According to DFT-r2SCAN, stannite Cu2CdSiTe4 in I-42m, No. 121 (-3% biaxial strain in the (100) plane) has a cell volume per atom of 27 Å^3/atom. At the DFT-r2SCAN level, Ca2ZnSO6 in R-3 shows a cell volume per atom of 10 Å^3/atom. At the DFT (LDA) level, MoRu4Al3 in P4/mmm, No. 123 shows a cell volume per atom of 13 Å^3/atom. According to DFT-PBEsol, Au2AgIn2Sn in R3m (-3.6% biaxial strain in the (0001) plane) has a cell volume per atom of 22 Å^3/atom. At the DFT-r2SCAN level, Ba2MgBi2 in Cmc21, No. 36 (-1.6% uniaxial strain along [010]) shows a cell volume per atom of 40 Å^3/atom. At the DFT-PBEsol level, Sn3Pb3S2Te4 in Pm, No. 6 (+0.5% uniaxial strain along [100]) shows a cell volume per atom of 30 Å^3/atom. According to PET-OMat-S (machine-learned potential), Co2PtAl4 in R3m, No. 160 (R3m order with 50% unlike pairs) has a cell volume per atom of 14 Å^3/atom. At the r2SCAN+rVV10 level, ordered TaPtGe0.5Si0.5 in Pmc21, No. 26 shows a cell volume per atom of 15 Å^3/atom. According to rSCAN, LaO2 in Fm-3m, No. 225 has a cell volume per atom of 16 Å^3/atom. At the rSCAN level, 2H-Ge (+1.5% biaxial strain in the (11-20) plane) shows a cell volume per atom of 23 Å^3/atom. In the lab, unstrained Ge (Fd-3m) shows a volume of 22.64 Å³/atom (298 K, diffraction). According to MACE-MPA-0 (machine-learned potential), CuGaO2 in C2, No. 5 (remark: doubtful: a label or description may not fit the structure that was computed) has a cell volume per atom of 12 Å^3/atom. Measurements on CuGaO2 (R-3m) find a volume of 11.32 Å³/atom (diffraction). According to r2SCAN+D3(BJ), WSnS2Se2 in R3m (at 3 GPa) has a cell volume per atom of 20 Å^3/atom.